Simulation summary

[DFT (PBEsol)] face-centered cubic Au(001) slab, 10.2 Å thin film: work function = 5.17 eV [expt.: work function 5.47 eV (fcc, single crystal, (001) face)]
[PET-OMat-S+D3(BJ) (machine-learned potential)] tetragonal BaZnAsF in P4/nmm, no. 129, neutral point defect V_As, 32-atom host supercell, chemical potentials taken from the elemental phases: formation energy = 2.37 eV
[DFT (PBEsol)] Hg2AlIn3Se8 in C2: hole mass (harmonic mean over directions) = 0.196 m_e, energy of mixing from HgIn2Se4 and HgAl2Se4 in the I-4 structure = 2.478 meV/atom
[DFT (LDA)] h-BN-type MgO(10-10) slab, 15.1 Å thin film: electron affinity = 2.48 eV [expt.: MgO (Fm-3m): electron affinity 1 eV]
[revPBE] monoclinic HfSnO4(010) slab in P21/m, no. 11, 6.9 Å thin film: electron affinity = 3.76 eV
[r²SCAN+rVV10] tungstenite (WS2) in P63/mmc, no. 194, two-dimensional crystal, 1L nanosheet: ionization potential = 5.92 eV [expt.: WS2 (R3m): ionisation energy 5.74 eV (film, 1 layer)]
[DFT (PBE)] rhombohedral FePd(10-10) slab in R-3m, no. 166, 6.3 Å thin film: surface energy = 1.58 J/m²
[MACE-MPA-0 (machine-learned potential)] orthorhombic Ta2O5(010) slab in Cmmm, no. 65, 13.1 Å thin film: surface energy = 0.69 J/m²
[DFT (PBE)] monoclinic NbSnS4 in C2/m, no. 12, two-dimensional crystal, 1L nanosheet (remark: doubtful): work function = 5.59 eV
[DFT (PBE)] trigonal ZrWS3Se in P3m1, no. 156: density of states within about 0.4 eV of the Fermi level = 0.245 states/eV per atom
[MACE-MPA-0 (machine-learned potential)] ilmenite-type ZnTiO3 in R-3: volume = 10.7 Å³ per atom
[LDA (VWN)] Cu2As in P4/nmm, (001) surface, 17.8 Å film: theoretical band gap = 0.00 eV
[SevenNet-0 (machine-learned potential)] trigonal CdZnO2 in P3m1, no. 156: formation energy = -1.21 eV per atom
[MACE-MPA-0 (machine-learned potential)] AlB2-type ScB2 in P6/mmm: formation energy = -0.86 eV per atom [expt.: formation enthalpy -63.3 kcal/mol (298 K)]
[DFT (r2SCAN)] o-ZrRuP(010) slab, 3.9 Å thin film: work function = 3.99 eV
[DFT (PBEsol)] orthorhombic InGaN2 in Pmn21, no. 31: theoretical band gap = 0.53 eV [expt.: In0.5Ga0.5N (alloy, wurtzite, P63mc): band gap 1.75 eV (film, 295 K, optical absorption)]
[r²SCAN+rVV10] orthorhombic Sc2Pt3Si2 in Pbam, no. 55: density of states within about 0.4 eV of the Fermi level = 0.202 states/eV per atom
[HSE06@PBE] In2AlN3 in Cmc21, (100) surface, 15.4 Å film: electron affinity = 4.25 eV
[HSE06@PBE] rhombohedral GaAlO3 in R32, no. 155, neutral point defect V_O (site 2 of 2), periodic cell with 40 atoms: theoretical widest gap near the Fermi level = 3.526 eV, theoretical gap between filled and empty levels = 3.526 eV [expt.: GaAlO3 (alloy, R-3c): band gap 6.45 eV (film, XPS energy-loss onset)]
[DFT (PBE)] zinc-blende GaAs, point defect Fe_Ga, 1/27 substitution (remark: doubtful: the moment doesn't fit the electron count, so bands are partly filled on this k-mesh): net spin moment of the cell = 4.25 μB, largest spin moment on one atom = 3.064 μB
[DFT (PBEsol)] cubic TiFe(110) slab in Pm-3m, no. 221, 10.3 Å thin film (remark: doubtful): work function = 4.56 eV
[DFT (r2SCAN)] trigonal BeZn2SSe2(11-20) slab in P3m1, no. 156, 5.7 Å thin film: surface energy = 0.39 J/m²
[DFT (r2SCAN)] orthorhombic ZrTa2C3 in Immm, no. 71: density of states within about 0.2 eV of the Fermi level = 0.277 states/eV per atom
[DFT (r2SCAN)] tetragonal SnSiO4(100) slab in I-4, no. 82, 13.1 Å thin film: ionization potential = 8.32 eV